{"compound": "LiSn3BiTe5", "space_group": "R3m", "system": "(11-20) surface, 8.8 Å film", "method": "HSE06", "calculated band gap [eV]": 1.08}
{"compound": "Gd2Pd4SiGe3", "space_group": "Amm2", "method": "HSE06", "calculated band gap [eV]": 0.00}
{"compound": "Ti2Au (001) surface", "space_group": "I4/mmm", "system": "16.7 Å thick film", "method": "HSE06", "calculated band gap [eV]": 0.00}
{"compound": "Mg3Pd3Ga2", "space_group": "Cmcm", "method": "HSE06", "calculated band gap [eV]": 0.00}
{"compound": "Cr4Sn", "space_group": "I4/m", "method": "HSE06", "calculated band gap [eV]": 0.00}
{"compound": "La6GeTe5 (010) surface", "space_group": "C2/m", "system": "6.7 Å thick film", "method": "r2SCAN+rVV10", "calculated band gap [eV]": 0.00}
{"compound": "Zn2TaN3", "space_group": "Cmc21", "system": "(100) surface, 9.7 Å film", "method": "HISS", "calculated band gap [eV]": 4.00, "observed": "Zn2TaN3 (alloy, P63mc): band gap = 2.4 eV (film, UV-Vis absorption)"}
{"compound": "Ag2CdSiS2Se2", "space_group": "Fmm2", "method": "optPBE-vdW", "calculated band gap [eV]": 0.50}
{"compound": "TaMoCo5Al", "space_group": "Amm2", "method": "HISS", "calculated band gap [eV]": 0.00}
{"compound": "Sn2Ge8Se3S3Te4", "space_group": "Amm2", "method": "HLE16", "calculated band gap [eV]": 0.54}
{"compound": "NiAgCu3", "space_group": "R3m", "method": "PBEsol+DMFT", "calculated band gap [eV]": 0.00}
{"compound": "IrPdCuGa (110) surface", "space_group": "F-43m", "system": "6.3 Å thick film", "method": "r2SCAN+SOC", "calculated band gap [eV]": 0.00}